First-principles data

| formula | symmetry | system | experimental value | functional | remark | result |
|---|---|---|---|---|---|---|
| pyrochlore thallium niobate | - | - | - | r2SCAN | - | average volume per atom 15.2 Å³/atom |
| Cs2BiCuCl6 | No. 186 | - | - | r²SCAN+rVV10 | - | formation energy from the elements -1.61 eV per atom |
| ordered Ba0.5Ca0.5Cl2 | No. 15 | - | - | PBEsol, quasi-harmonic to first order | - | PBEsol coefficient of linear thermal expansion (CLTE) at 300 K, averaged over the three axes 20.5 ppm/K; mode-averaged Grüneisen parameter at 300 K calculated with the PBEsol functional 1.24 |
| EuThF6 | No. 187 | - | - | r2SCAN | - | average volume per atom 13.7 Å³/atom |
| Ca3GdBi3 | No. 198 | - | - | r2SCAN | - | density 6.78 g/cm³; signed distance to the hull of all other phases (positive above) -19 meV per atom; cohesive energy of the solid 3.53 eV per atom |
| PbFe4O2F10 | Amm2 | - | - | the learned potential PET-OMATPES, at its own relaxed structure and not DFT's | - | equilibrium volume predicted by a machine-learned interatomic potential 13.95 Å³/atom; formation energy from a machine learning potential at its own optimized geometries -2.303 eV per atom; formation energy with respect to competing phases, with relaxations and energies from the same ML interatomic potential 59 meV per atom |
| Na4SrP2 | R-3m | - | - | r2SCAN | - | density 2.41 g/cm³; signed distance to the hull of all other phases (positive above) 41 meV per atom; cohesive energy of the solid 2.49 eV per atom |
| Ba4CrO5 | No. 129 | - | - | r²SCAN+U | - | total magnetic moment per atom 0.00 μB per atom |
| Hf3Ge2B4 | R-3m | no spin | - | PBE | - | density 10.19 g/cm³; cohesive energy of the solid 6.48 eV per atom; density of states at the Fermi level 0.16 per eV per atom |
| FeCuBe4 | No. 216 | - | - | r2SCAN | - | site magnetic moment (max.) 2.53 μB; volume magnetization μ0M 0.00 T; magnitude of the spin polarization at the Fermi level 0.0 %; energy advantage of parallel spin alignment over the best alternative arrangement -47 meV per magnetic atom |
| MgVO(PO4) | No. 15 | - | - | PBE | - | density 3.43 g/cm³; signed distance to the hull of all other phases (positive above) 43 meV per atom; cohesive energy of the solid 5.65 eV per atom |
| Na2Co2Al2O7 | No. 162 | - | - | the learned potential PET-OMATPES, at its own relaxed structure and not DFT's | - | equilibrium volume predicted by a machine-learned interatomic potential 10.14 Å³/atom; formation energy from a machine learning potential at its own optimized geometries -2.171 eV per atom; formation energy with respect to competing phases, with relaxations and energies from the same ML interatomic potential 78 meV per atom |
| wolframite-type indium niobate | - | - | volume 11.96 Å³/atom (diffraction) | r²SCANh | - | average volume per atom 12.0 Å³/atom |
| SrP4O11 | No. 1 | - | - | DD-r²SCANH with spin-orbit coupling | - | minimum direct energy gap less the fundamental gap with the dielectric-dependent hybrid DD-r²SCANH 0.22 eV |
| YMgSn | No. 194 | - | - | r2SCAN | - | G 37 GPa; Young's modulus 91 GPa |
| Mg2TiB6 | No. 191 | - | - | PBE | - | total magnetic moment per atom 0.00 μB per atom |
| Be4BO4N | R3m | - | - | PBE | - | average volume per atom 6.8 Å³/atom |
| CsTiI3 | No. 194 | - | - | r²SCANh | - | r²SCANh bandgap Eg 1.93 eV; difference between the direct and fundamental band gaps (r2SCANh) 0.01 eV |
| Sc3Pt4Al4 | No. 71 | - | - | PBE | - | formation energy from the elements -1.05 eV per atom |
| terbium niobate | No. 44 | - | - | r2SCAN | 4f moments left out | total magnetic moment per atom 0.00 μB per atom |
| ZnNiO2 | No. 123 | - | - | HSE06 | - | calculated direct gap Eg^dir 3.23 eV |
| Ba2La3As4 | No. 166 | ion: As, by: vacancy, directions: 1 | - | a learned potential (on structures that it relaxed and DFT didn't) | - | As vacancy migration barrier from a machine-learned potential 1.49 eV |
| LiCoAsO4 | P21/c | - | - | HSE06 | - | site magnetic moment (max.) 2.63 μB; volume magnetization μ0M 0.00 T; energy advantage of parallel spin alignment over the best alternative arrangement -17 meV per magnetic atom |
| BaPbV2O6 | I4mm | - | - | r²SCAN+U | - | G 39.9 GPa; Young's modulus 98.9 GPa |